Computed values

Formula, Space group, Case, experiment, Functional, Remark, Cell volume per atom [Å^3/atom]
cubic AuGeSb, P2_13, -, -, PBEsol, -, 21.8
rhombohedral Zn4HgSSe4, R3m, -1% biaxial strain in the (10-10) plane, -, Stillinger-Weber (force field), -, 22.9
trigonal ordered Mg0.125Cd0.875S, P3m1, -, -, PET-OMat-S (machine-learned potential), -, 25.8
rhombohedral Zn2Si, R-3m, -, -, r²SCAN, -, 16.1
tetragonal Sn4AuCo, P4/mmm, -, -, MACE-MPA-0 (machine-learned potential), -, 23.0
Cu2InAuSn2, P-4m2, -, -, r2SCAN+rVV10, -, 19.7
rhombohedral rhenium diboride, R-3m, -, ReB2 (P63/mmc): volume = 9.08 Å³/atom (diffraction), rev-vdW-DF2, -, 8.9
tetragonal TiZrAs, I4/mmm, at 5 GPa, -, r²SCAN, -, 17.1
ZnCd4SSe4, Imm2, -, -, PET-MAD-S 1.6 (machine-learned potential), -, 26.8
hexagonal InHf4B2P, P-6m2, -, -, BEEF-vdW, -, 17.7
rhombohedral AuPt, R-3m, -, -, PBEsol, -, 15.9
cubic InPd2Li, Fm-3m, -, -, HSE06, -, 15.7
tetragonal ZnAu2Ti, P4/mmm, -, -, OFR2, -, 15.9
tetragonal Ni3Fe, P4/mmm, -, Ni3Fe (Pm-3m): volume = 11.14 Å³/atom (diffraction), r²SCAN, not the ground state; doubtful, 10.8
hexagonal Al2Pt3Sr, P6/mmm, -, "volume = 18.02 Å³/atom (293 K, diffraction)", mBEEF, -, 17.8
tetragonal ordered Sc0.5Al0.5N, P4/mmm, at 3 GPa, -, PBEsol, -, 9.8
orthorhombic BeRbCl3, Cmc2_1, -, -, r2SCAN+D3(BJ), -, 25.5
orthorhombic YGe3, Cmcm, -1% uniaxial strain along [010], -, PBEsol, -, 19.9
monoclinic AgLu3O6, P2/m, -, -, r²SCAN, -, 12.9
Pt2Cu, P63/mmc, -, -, TPSS, -, 14.2
cubic InPdPtZr, F-43m, -, -, rSCAN, -, 17.9
HfScRh2Cu2Si4, C222, -, -, HSEsol+SOC, -, 14.4
orthorhombic MoNbB2, Pmc2_1, -, -, HISS, -, 10.6
NbTaW4, Cmmm, -, -, optB88-vdW, -, 16.7
L10 FePt, P4/mmm, at 3 GPa, FePt (P4/mmm) at ambient pressure: volume = 13.70 Å³/atom (diffraction), OFR2, -, 13.4
HfTa3CN3, Pm-3m, -, -, PET-OMAD-S (machine-learned potential), -, 10.8
tetragonal SnGaZn2Pd4, P4/mmm, -, -, PET-OMAD-S (machine-learned potential), -, 14.8
orthorhombic CuAuSb2, Amm2, -, -, PET-OMat-S (machine-learned potential), -, 23.8
monoclinic GaIn2Cd3P3Se3, Cm, -, -, HSE06, -, 26.1
antiperovskite AlLa3C, -, -, -, r2SCAN-L, -, 28.2
cubic RhTiAs, F-43m, -, RhTiAs (Pnma): volume = 14.88 Å³/atom (diffraction), LDA, -, 16.2
tetragonal Ga4P2AsSb, I-42m, -, -, GFN1-xTB (tight binding), -, 24.3